Computed values

At the r²SCAN level, Li$_{2}$AgAsSe$_{4}$ in I$\bar{4}$2m shows a magnetization M of 0.00 Bohr magnetons per atom.
According to r²SCAN, LiCoF$_{4}$ in P2$_{1}$/c has a V/N of 10.6 Å³ per atom. Experiment gives LiCoF4 (P21/c) a volume of 10.65 Å³/atom (diffraction).
According to r²SCAN+rVV10, LaNBr in C2/m has a bulk modulus B$_{0}$ of 35 GPa.
According to r²SCAN, NaGaH$_{4}$ (sodium tetrahydridogallate) in C222$_{1}$ has a shear modulus of elasticity of 6.5 GPa and a tensile modulus of 17 GPa.
According to r²SCAN, LiNi3H4 in I4/mmm has a V/N of 6.2 Å³ per atom.
According to r²SCAN, NaMn$_{2}$F$_{5}$ in P$\bar{1}$ has an enthalpy of formation of -2.90 eV per atom.
At the r²SCAN level, CsNaSnTe$_{5}$ in I4/mcm shows a magnetization M of 0.00 Bohr magnetons per atom.
According to r²SCAN+U, Mn$_{2}$TaMoO$_{6}$ in R3 has a maximum magnetic moment on an individual atom of 4.18 μ_B, a net magnetization of 0.69 T and a magnetic energy difference ΔE = E$_{other}$ − E$_{FM}$ (lowest-energy other order) of -78 meV per magnetic atom.
At the r²SCAN level, Cu$_{6}$ZrWS$_{8}$ in F$\bar{4}$3m shows a magnetization M of 0.00 Bohr magnetons per atom.
According to r²SCAN, Zr$_{6}$Co$_{22}$Al in Fm$\bar{3}$m has a density of 8.13 g/cc, a decomposition energy (negative if stable) of 16 meV per atom, an E$_{coh}$ of 5.10 eV per atom and a D(E$_{F}$) of 0.87 per eV per atom.
At the r²SCAN+rVV10 level, Pb$_{2}$Fe(CN)$_{6}$ (lead(II) hexacyanoferrate(II)) in P$\bar{3}$ shows a V/N of 15.4 Å³ per atom.
According to r²SCAN+rVV10, K$_{2}$CaSc$_{2}$S$_{5}$ in P2$_{1}$/m has a density of 2.67 g/cc and an E$_{coh}$ of 4.90 eV per atom.
According to r²SCAN+U, Mn$_{2}$WO$_{5}$ in I4$_{1}$/amd has a V/N of 14.4 Å³ per atom.
At the r²SCAN level, Ba$_{2}$La$_{2}$Cu$_{2}$ZnSiO$_{10}$ in Fmm2 shows a V/N of 13.6 Å³ per atom.
According to r²SCAN+rVV10, NiFeSe$_{2}$ in Pmma has a magnetization M of 0.00 Bohr magnetons per atom.
According to HSE, Li2ZnB2O5 in P2_1 has a magnetization M of 0.00 Bohr magnetons per atom.
According to DD-r²SCANH with spin-orbit coupling, Ba$_{2}$LaBiO$_{6}$ in Fm$\bar{3}$m has a theoretical VBM–CBM gap of 4.57 eV. When Ba2LaBiO6 (phase not stated) is measured, the optical gap is 1.77 eV (powder, square-root (indirect-type) extrapolation, diffuse reflectance).
At the r²SCAN level, Tl$_{2}$SrCl$_{4}$ in P4/mmm shows a magnetization M of 0.00 Bohr magnetons per atom.
According to r²SCAN+rVV10, UMn6Sn6 in P6/mmm has an enthalpy of formation of -0.13 eV per atom.
At the GGA-PBE level, Th$_{3}$Sn$_{2}$Te$_{2}$ in I2$_{1}$3 shows a magnetization M of 0.00 Bohr magnetons per atom.
At the r²SCAN+D4 level, NSF in Cm shows a magnetization M of 0.00 Bohr magnetons per atom.
According to r²SCAN, LiScO$_{2}$ (lithium scandium oxide) in R$\bar{3}$m has a magnetization M of 0.00 Bohr magnetons per atom.
According to r²SCAN+rVV10, LiMnGeF$_{7}$ in Pnn2 has an enthalpy of formation of -2.87 eV per atom.
According to r²SCAN, Gd$_{2}$MgTe$_{4}$ in Fd$\bar{3}$m has a density of 5.61 g/cc, a decomposition energy (negative if stable) of 17 meV per atom and an E$_{coh}$ of 4.16 eV per atom.